Calculated properties

Compound	Symmetry	Case	Method	Remark	Result	measured
HgZn<sub>2</sub>Te<sub>3</sub>	P3m1	-	PBE+D4	doubtful: it includes the strain energy of another functional's geometry	formation energy -0.3 eV/atom	-
YScGaN<sub>3</sub>	P3m1	-	DFT (PBEsol)	-	computed band gap 0.7 eV	-
Li2HfWO6	R3	-	DFT (PBE)	-	density 7.214 g/cm³; mean distance to the nearest neighbour 1.961 Å; lattice constant a 5.199 Å; lattice constant c 13.93 Å; mean distance from the Hf site to its 3 nearest neighbours 2.009 Å	-
ordered Ta<sub>0.125</sub>Nb<sub>0.875</sub>P	P2/m	-	DFT (PBEsol)	-	volume 16 Å³/atom	-
In2GaAlO6	Cm	-	PBEsol+D3	doubtful: it includes the strain energy of another functional's geometry	formation energy -2.0 eV/atom	-
Na<sub>2</sub>PtO<sub>2</sub>	Immm	+1.5% uniaxial strain along [001]	DFT (PBE)	-	volume 14 Å³/atom	unstrained Na2PtO2 (Immm): volume 13.71 Å³/atom (diffraction)
Pt2NiCu	P-6m2	-	DFT (PBE)	-	formation energy -0.1 eV/atom	-
ordered Cd<sub>0.5</sub>Zn<sub>0.5</sub>F<sub>2</sub>	-	2D slab, +2.4% uniaxial strain along a shortest lattice vector	LAK	-	electron affinity 4.5 eV	-
B2 MgAg	-	-	DFT (r2SCAN)	-	density of states within about 0.2 eV of the Fermi level 0.268 states/eV per atom; mean Fermi velocity 13.27 10⁵ m/s	-
Li3Co2CuO6	C2/m	-	DFT (PBEsol)	-	formation energy -1.4 eV/atom	-
ordered In<sub>0.25</sub>Ga<sub>0.75</sub>As<sub>0.5</sub>Sb<sub>0.5</sub>	P3m1	-	DFT (PBE)	without LO-TO splitting	highest zone-center phonon 234 cm-1	-
ordered Mg<sub>0.5</sub>Cd<sub>0.5</sub>SnO<sub>3</sub>	R3	at 8 GPa	MS2	-	electron effective mass 0.24 m_e	-
CdCl2-type NiCl<sub>2</sub>	-	-3% biaxial strain in the (0001) plane, other dimensions held	PBE+D3(BJ)	doubtful	electron effective mass 1.48 m_e	-
ordered W<sub>0.5</sub>Mo<sub>0.5</sub>S<sub>2</sub>	Pmma	-	optB88-vdW	-	electron effective mass 0.67 m_e	-
Zr<sub>6</sub>NbN<sub>7</sub>	R-3m	-	DFT (PBEsol)	-	formation energy -1.9 eV/atom	-
Sn2Ge3Si3	Cm	-	DFT (LDA)	-	volume 24 Å³/atom	-
AuCuSn<sub>2</sub>	C2/m	-1% uniaxial strain along [001]	DFT (PBE)	-	volume 21 Å³/atom	-
fluorite CdF2	Fm-3m	-4.5% uniaxial strain along [110]	GW (G0W0@PBE)	-	computed band gap 5.4 eV	unstrained CdF2 (Fm-3m): band gap 8.0 eV (approximate value)
ordered W<sub>0.5</sub>Mo<sub>0.5</sub>O<sub>3</sub>	P4/nmm	P4/nmm order with 33% unlike pairs	DFT (PBEsol)	-	volume 14 Å³/atom	-
TiSiO4	F-43m	+2.4% shear strain between [110] and [001]	DFT (r2SCAN)	doubtful: it includes the strain energy of another functional's geometry	energy relative to the unstrained cell 1.460 meV/atom	-
ordered ZnS<sub>0.75</sub>Se<sub>0.25</sub>	P3m1	+1.5% biaxial strain in the (11-20) plane	DFT (PBEsol)	without LO-TO splitting	highest zone-center phonon 325 cm-1	-
Cs2AuInBr6	I4/mmm	-	DFT (PBE)	doubtful	electron effective mass 1.01 m_e	-
K<sub>2</sub>BiAsSnS<sub>6</sub>	P3	-	HSE06@PBE	-	computed band gap 1.9 eV	-
In<sub>2</sub>SbBi	P4mm	+0.75% uniaxial strain along [100]	PBE+D3(BJ)	-	density of states within about 0.2 eV of the Fermi level 0.274 states/eV per atom; mean Fermi velocity 6.476 10⁵ m/s; energy relative to the unstrained cell 0.241 meV/atom; uniaxial stress, positive in tension 0.404 GPa	-
ordered In<sub>0.5</sub>Ga<sub>0.5</sub>AlO<sub>3</sub>	Cm	-1% biaxial strain in the (010) plane	DFT (PBEsol)	-	lowest optical phonon at the zone centre (negative if imaginary) 96.85 cm⁻¹	-
ordered Mg<sub>0.5</sub>Zn<sub>0.5</sub>O	R-3m	-2% uniaxial strain along [0001]	PBEsol+D3(BJ)	-	volume 9 Å³/atom	-
InSe	-	sheet, +3% biaxial strain in its plane	DFT (LDA)	-	energy relative to the unstrained cell 13.65 meV/atom; mean in-plane stress, positive in tension 2.003 N/m	-
TiO<sub>2</sub>	P6<sub>2</sub>22	at 6 GPa	HSEsol	-	computed band gap 5.1 eV	TiO2 (anatase, I41/amd) at ambient pressure: band gap 3.21 eV (powder, UV-vis diffuse reflectance)
H2SiMoO6	R-3	-	SevenNet-l3i5 (machine-learned potential)	-	volume 8 Å³/atom	-
VNbSe<sub>4</sub>	P-6m2	-	PBE+D3(BJ)	-	formation energy -0.8 eV/atom	-
Fe<sub>5</sub>Pt<sub>3</sub>Ni<sub>2</sub>	P4/mmm	-	DFT (PBEsol)	-	volume 12 Å³/atom	-
YLuAl2O6	P-3m1	+3.6% uniaxial strain along [0001], other dimensions held	DFT (r2SCAN)	-	electron effective mass 0.39 m_e	-